GaAl3PAs2Sb [No. 8] by PET-OMat-S (machine-learned potential) => bulk elastic modulus 62 GPa
Sn2Li5 [No. 166], (0001) face, 19.8 Å film by MACE-MPA-0 (machine-learned potential) => surface formation energy 0.6 J/m2
SnO2 [P3221] by HSE06 hybrid DFT => calculated Eg (direct) 3.352 eV [experiment: SnO2 (rutile, P42/mnm): band gap 3.5 eV]
GeSi2 [No. 156], neutral Ge-site vacancy (V_Ge) (site 3 of 4), 48-atom cell, Ge-rich by DFT (PBEsol) (remark: doubtful: it includes the strain energy of another functional's geometry) => E_f 2.9 eV
tetragonal ZrO2, (100) face, 5.4 Å film by DFT (PBE) => surface formation energy 1.6 J/m2 [experiment: ZrO2 (tetragonal, P42/nmc): mean surface energy 0.9 J/m² (powder, nanostructure, surface enthalpy, nanocrystalline, area from XRD crystallite size, oxide melt solution calorimetry)]
LuF3 [No. 164], (10-10) face, 10.1 Å film by DFT (PBE) (remark: doubtful: it includes the strain energy of another functional's geometry) => surface formation energy 0.3 J/m2
zinc-blende GaP [No. 216], (110) face, 7.8 Å film by DFT-LDA (remark: doubtful: it includes the strain energy of another functional's geometry) => surface formation energy 1.0 J/m2 [experiment: surface energy 1.5 J/m² (single crystal, (110) face, indentation bend fracture)]
B1 YS by r²SCAN+rVV10 => DOS near EF (about ±0.2 eV) 0.445 states/eV per atom, average Fermi velocity 8.948 10⁵ m/s
ordered InSe0.5S0.5 [No. 31] by DFT (PBEsol) => bulk elastic modulus 33 GPa
HfSiC2 [P3m1], neutral Si vacancy (site 2 of 3), 36-atom cell, from the pure elements by PET-OMat-S (machine-learned potential) => E_f 6.1 eV
Ge2N2O [No. 36] by DFT (PBE) => lattice constant a 9.432 Å, unit-cell parameter b 5.839 Å, c lattice constant 5.179 Å, ρ 4.408 g/cc, avg. NN distance rNN 1.805 Å, smallest interatomic separation 1.781 Å [experiment: a = 9.312, b = 5.755, c = 5.105 Å (diffraction, on the paper's own axes)]
PtTe2, (10-10) slab, about 14 Å thick, with Se for the outermost Te by DFT (PBEsol) => DOS near EF (about ±0.2 eV) 0.417 states/eV per atom
BN [No. 187], neutral N-site vacancy (V_N) (site 1 of 2), 36-atom cell by rev-vdW-DF2 => total spin moment ms of the cell 0.968 Bohr magnetons, maximum local spin moment 0.090 Bohr magnetons
PdTe2 [No. 205], (111) face, 11.4 Å film by r2SCAN meta-GGA => avg. NN distance rNN 2.687 Å, film thickness t from the outermost nuclear positions 10.06 Å, smallest interatomic separation 2.644 Å
Hg2Mg2Se3S [No. 42] by HSE06@PBE => calculated bandgap energy 1.6 eV
TiGeSi [No. 15] by DFT-LDA => DOS near EF (about ±0.2 eV) 0.370 states/eV per atom
ordered Al0.75Ga0.25As [No. 215] by DFT (PBEsol) => calculated bandgap energy 1.1 eV [experiment: Al0.75Ga0.25As (alloy, F-43m): band gap 2.0 eV (300 K, indirect, Schottky barrier photoresponse)]
Ga2AlP3 [Imm2], (100) surface, 3.9 Å film by SCAN => IP 6.0 eV
HfTiVN3 [Imm2], (010) surface, 8.7 Å film by optB88-vdW => calculated bandgap energy 0.0 eV
Ga2AlAsSb2 [Cm] by DFT (PBE) => lattice constant a 15.91 Å, unit-cell parameter b 4.287 Å, c lattice constant 10.21 Å
calcite (CaCO3), N substitutional on O (N_O), 1 in 24 by HSE06@PBE => calculated maximum gap around the Fermi energy 3.481 eV, calculated occupied-unoccupied gap 3.447 eV, total spin moment ms of the cell 1 Bohr magnetons, maximum local spin moment 0.284 Bohr magnetons
ordered K0.5Li0.5 [No. 221] by r2SCAN meta-GGA => DOS near EF (about ±0.4 eV) 0.617 states/eV per atom, mixing enthalpy (reference states: K and Li, both in space group Im-3m) 166.3 meV per atom
AuPt3ZrLu [No. 8] by r2SCAN meta-GGA (remark: doubtful: it includes the strain energy of another functional's geometry) => LuZrAu4–LuZrPt4 mixing energy (C2/m endmembers as reference) -58.67 meV per atom
L12 Pd3Sc, (111) face, 4.6 Å film by DFT (PBE) (remark: doubtful: it includes the strain energy of another functional's geometry) => surface formation energy 1.4 J/m2
FeAlP2S6, atomically thin sheet by DFT (PBEsol) => E_f -0.4 eV/atom
Cd3ZnTe2Se2 [Amm2] by HSE06@PBE => calculated bandgap energy 1.2 eV
SnTiSe4, Bi substitutional on Se (Bi_Se) (next to 1 Sn and 2 Ti) in a sheet, 12.5% Bi by DFT (PBEsol) (remark: doubtful) => work function φ 5.2 eV
Al3Ta [No. 221], Cu substitutional on Al (Cu_Al), 1 in 24 by DFT-LDA (remark: doubtful: it includes the strain energy of another functional's geometry) => energy of substitution -0.4 eV
6H-SiC [P63mc], Al substituting for Si (site 1 of 3), 1 in 24 by DFT (PBEsol) => lattice constant a 3.088 Å, c lattice constant 15.20 Å, mean distance between the dopant and its 4 nearest neighbours 1.979 Å, volumetric strain based on volume per atom 0.668 %
WSTe [No. 160] by HSE06 hybrid DFT => calculated bandgap energy 0.9 eV
GeSiO4 [P21], (001) surface, 7.1 Å film by PBE0@PBE => calculated bandgap energy 5.4 eV
Hf3S2Se2Te2, P substitutional on Te (P_Te) in a sheet, 1 in 6 by DFT (PBEsol) => energy of substitution 0.7 eV